compound & symmetry & case & theory & computed band gap E_g [eV] & lab value \\
\hline
tetragonal Sc2AlN3 & I4/mmm, tetragonal & (001) in-plane biaxial strain of -1% & r2SCAN & 0.65 & - \\
tetragonal TiSiO4 & I41md, tetragonal & - & HISS & 4.32 & - \\
rhombohedral TlHF2 & R-3m, rhombohedral & +1% [0001] uniaxial strain & HSE06 & 4.88 & - \\
anti-CdI2-type Ti2O & P-3m1, trigonal & - & HISS & 0.00 & - \\
rock-salt HfC & Fm-3m & +1% biaxial strain in the (111) plane & SG4 & 0.00 & - \\
MgZn6O7 & R3m & - & r2SCANh & 2.23 & - \\
monoclinic In5N2PAs2 & Cm, monoclinic & - & HSE03 & 0.00 & - \\
tetragonal Pd5CdSe & P4/mmm, tetragonal & - & HSE06 & 0.00 & - \\
KCdP & P63/mmc & - & HSE06 & 0.97 & - \\
monoclinic Cs2CaCd2S4 & C2/m, monoclinic & +1.2% [100] uniaxial strain & HISS+SOC & 3.46 & - \\
cubic Ba2ZrPbO6 & Fm-3m, cubic & -0.5% [111] uniaxial strain & PBEsol0 & 4.57 & - \\
tetragonal Cu3AgCl4 & I-42m, tetragonal & (001) in-plane biaxial strain of +1.6% & HSE06 & 2.16 & - \\
tetragonal Rb2SeCl4IBr & I4mm, tetragonal & - & HSE06 & 2.38 & - \\
Sr4SbBiO & I4mm & on the lattice of Ba4SbBiO & HSE06 & 1.16 & - \\
tetragonal ZrTiSi & I4/mmm, tetragonal & (001) in-plane biaxial strain of -1.2% & v2-sregTM & 0.00 & - \\
Zr4TiVN6 & P3m1 & - & HSE06 & 0.00 & - \\
tetragonal Zr2MoMg & P4/mmm, tetragonal & - & SCAN & 0.00 & - \\
CrB-type YGe & Cmcm & - & HSEsol & 0.00 & band gap 0 eV (metallic, no gap) \\
triclinic RbCdSbBr3Cl3 & P1, triclinic & ε = +1.6% along [100], all other strain components zero & HSE06 & 3.96 & - \\
orthorhombic TiMoGe2Si2 & Amm2, orthorhombic & -2% [001] uniaxial strain & HSE06 & 0.00 & - \\
β-PtO2 & Pnnm, orthorhombic & ε = -4.5% along [001], all other strain components zero & AM05 & 0.77 & PtO2 (P-3m1): band gap 1.3 eV (film, optical) \\
triclinic Ti4S7O & P1, triclinic & - & PBEsol & 0.00 & - \\
Al2BAs2Sb & Imm2 & - & HSE06 & 1.48 & - \\
trigonal Cu3Ir4Ge2 & P-3m1, trigonal & - & HSE06 & 0.00 & - \\
BaPbSe3 & C2/m & - & r2SCAN-L & 0.44 & - \\
cubic LiTiRhSn & F-43m, cubic & - & evGW0@r2SCAN & 1.48 & - \\
hexagonal TiB2 & - & - & HISS & 0.00 & band gap 0 eV (a metal, no gap) \\
SrZnInGe2 & Imm2 & - & N12 & 0.00 & - \\
CdHgS2 & R3m & - & r2SCAN+SOC & 0.41 & - \\
NiAlSb & F-43m & - & SCAN & 0.00 & - \\
Cu2Sb & P63/mmc & - & PBEsol & 0.00 & Cu2Sb (P4/nmm): band gap 0 eV (a metal, no gap) \\
rhombohedral ordered Mg0.5Hg0.5S & R-3m, rhombohedral & +1% biaxial strain in (0001), no Poisson relaxation & PBEsol & 1.60 & - \\